Computed values

Formula	Symmetry	Functional	Volume [Å³ per atom]	measured
BaIn2Rh	#63	r²SCAN	26.2	-
Cs2GeMgS4	#70	r2SCAN+rVV10	31.2	-
In7Mg3	#12	r²SCAN	24.0	-
EuPo	Fm-3m	r2SCAN+rVV10	37.1	volume = 37.93 Å³/atom (diffraction)
Ag2In	#139	r²SCAN	19.1	-
Al2MgTe4	#121	r2SCAN+rVV10	31.9	-
W2Co3Rh3	Pm	r²SCAN	13.0	-
MgSnF6	Fm-3m	r²SCAN	15.3	-